AuCu3-type YIn3 in Pm-3m / PET-OMAD-S (machine-learned potential) / longitudinal acoustic velocity (polycrystalline average): 3.623 km s⁻¹ / v$_{t}$ (polycrystal): 1.980 km s⁻¹ / Debye temperature from elastic wave velocities: 228.7 K
SnZrO3 in Pm-3m, at 5 GPa / PET-MAD-S 1.6 (machine-learned potential) / longitudinal acoustic velocity (polycrystalline average): 6.920 km s⁻¹ / v$_{t}$ (polycrystal): 3.652 km s⁻¹ / Debye temperature from elastic wave velocities: 505.8 K
bcc Fe in Im-3m / EAM (force field) / longitudinal acoustic velocity (polycrystalline average): 5.892 km s⁻¹ / v$_{t}$ (polycrystal): 3.194 km s⁻¹ / Debye temperature from elastic wave velocities: 466.5 K; vs measured: longitudinal speed of sound 5.85 km/s (polycrystal, 293 K), transverse speed of sound 3.23 km/s (293 K, isotropic solid), Debye temperature 453 K (calorimetric, fit to whole heat capacity curve)
ordered AcZn$_{0.5}$Hg$_{0.5}$ in Fm$\bar{3}$m / PET-OMat-S (machine-learned potential) / longitudinal acoustic velocity (polycrystalline average): 2.533 km s⁻¹ / v$_{t}$ (polycrystal): 1.255 km s⁻¹ / Debye temperature from elastic wave velocities: 132.5 K
As1 Ca3 Cl3 in Pm$\bar{3}$m / PET-MAD-S 1.6 (machine-learned potential) / longitudinal acoustic velocity (polycrystalline average): 5.382 km s⁻¹ / v$_{t}$ (polycrystal): 3.247 km s⁻¹ / Debye temperature from elastic wave velocities: 355.7 K
CsCl-type SiRu / MACE-MPA-0 (machine-learned potential) / longitudinal acoustic velocity (polycrystalline average): 7.414 km s⁻¹ / v$_{t}$ (polycrystal): 3.744 km s⁻¹ / Debye temperature from elastic wave velocities: 536.9 K
B2 RuTi / MACE-MPA-0 (machine-learned potential) / longitudinal acoustic velocity (polycrystalline average): 6.580 km s⁻¹ / v$_{t}$ (polycrystal): 3.465 km s⁻¹ / Debye temperature from elastic wave velocities: 472.3 K
ordered In$_{0.4}$Al$_{0.6}$P$_{0.4}$As$_{0.6}$ in Imm2 / PBEsol / longitudinal acoustic velocity (polycrystalline average): 5.324 km s⁻¹ / v$_{t}$ (polycrystal): 2.930 km s⁻¹ / Debye temperature from elastic wave velocities: 338.0 K
Br6 Cs2 In1 Sb1 in Fm$\bar{3}$m / PBE / longitudinal acoustic velocity (polycrystalline average): 2.675 km s⁻¹ / v$_{t}$ (polycrystal): 1.329 km s⁻¹ / Debye temperature from elastic wave velocities: 129.8 K
rock-salt TiN in Fm$\bar{3}$m / CHGNet 0.3.0 (machine-learned potential) / longitudinal acoustic velocity (polycrystalline average): 8.080 km s⁻¹ / v$_{t}$ (polycrystal): 3.707 km s⁻¹ / Debye temperature from elastic wave velocities: 585.5 K; vs measured: longitudinal speed of sound 9.4 km/s (Brillouin scattering), transverse speed of sound 5.72 km/s (Brillouin scattering), Debye temperature 650 K
FeCo3 in Pm-3m / PET-OMat-S (machine-learned potential) / longitudinal acoustic velocity (polycrystalline average): 5.705 km s⁻¹ / v$_{t}$ (polycrystal): 2.952 km s⁻¹ / Debye temperature from elastic wave velocities: 441.5 K
bcc Cr / MEAM (force field) / longitudinal acoustic velocity (polycrystalline average): 7.032 km s⁻¹ / v$_{t}$ (polycrystal): 4.149 km s⁻¹ / Debye temperature from elastic wave velocities: 598.5 K; vs measured: longitudinal speed of sound 6.65 km/s (polycrystal, 293 K), transverse speed of sound 4.005 km/s (polycrystal, 293 K), Debye temperature 630 K (low-temperature value)